Calculated properties

Formula, Symmetry, System, Method, Remark, Calculated smallest direct gap [eV], lab value
Y4O3S3, P2/m, -, LDA, -, 0.772, -
BiSbSeTe2, R3m, at 1.5 GPa, GW (G0W0@PBE), doubtful: the gap is so narrow that the bands may be crossed or inverted, 0.096, -
monoclinic PtP2SnSe6, C2, "[001] axis strained by +1%, remaining dimensions unchanged", HSE06@PBE, -, 1.336, -
rhombohedral CdPO3, R3, -1.2% uniaxial deformation along [0001], LDA, -, 1.513, -
orthorhombic W2MoSi6, C222, +1.6% equibiaxial strain in (100), r²SCANh, -, 1.080, -
monoclinic YSc3Al2N6, C2, -2% equibiaxial strain in (001), HSEsol, -, 2.428, -
trigonal W2Mo2SeTe7, P3m1, -, HSE06@PBE, -, 1.262, -
orthorhombic Ca2SeSO6, Pmn21, +2.4% equibiaxial strain in (001), HSE06@PBE, -, 5.904, -
tetragonal PbAl2ZrO6, I-42m, P = 20 GPa, HSE06@PBE, -, 3.851, -
tetragonal CdF2, P42/mnm, -, r²SCANh, -, 4.560, CdF2 (Fm-3m): smallest direct gap = 8.7 eV
tetragonal NaZnP, P4/nmm, +3% uniaxial deformation along [001], HSE06@PBE, -, 1.784, -
trigonal Mo4SSeTe6, P3m1, +1% equibiaxial strain in (10-10), HSE06@PBE, "doubtful: the step to a band edge, which was taken from another method's bands, may not hold here", 0.515, -
trigonal In2GaAl3N6, P3m1, -, GGA-PBE, -, 2.419, -
2H-CuAlO2, -, -1.5% uniaxial deformation along [0001], HSE, -, 3.956, -
cubic K2AgAlCl6, Fm-3m, -0.8% equibiaxial strain in (001), HSE, -, 3.626, -
BiVO4, P4/nbm, +1% biaxial strain in the (001) plane, GGA-PBEsol, -, 1.417, -
monoclinic ZrS3, P21/m, +2% equibiaxial strain in (001), HSE06@PBE, -, 2.269, "unstrained ZrS3 (ZrSe3 type, P21/m): smallest direct gap = 2.57 eV (single crystal, E perpendicular to b, optical absorption)"
InGaAl2N4, P-42m, "+2% uniaxial strain along [100], other dimensions held", HSE06@PBE, -, 2.755, -
orthorhombic ordered Ge0.75Si0.25O2, Cmmm, +1% equibiaxial strain in (100), PBE0@PBE, -, 4.199, -
tetragonal KInSe2, I-42d, -, rev-vdW-DF2, -, 1.307, "KInSe2 (C2/c): optical gap = 2.71 eV (at an unstated temperature, from a Tauc plot of absorption, on a film)"
trigonal HfSSe, P3m1, -, HSE06@PBE, -, 2.536, -
delafossite LuAgO2, R-3m, +1.5% uniaxial deformation along [11-20], HSE06@PBE, -, 4.473, -
ilmenite NaNbO3, -, -, GGA-PBEsol, -, 4.126, "NaNbO3 (Pbcm): smallest direct gap = 4.45 eV (295 K, spectroscopic ellipsometry)"
trigonal AlBN2, P3m1, +2% equibiaxial strain in (0001), LDA, -, 4.878, -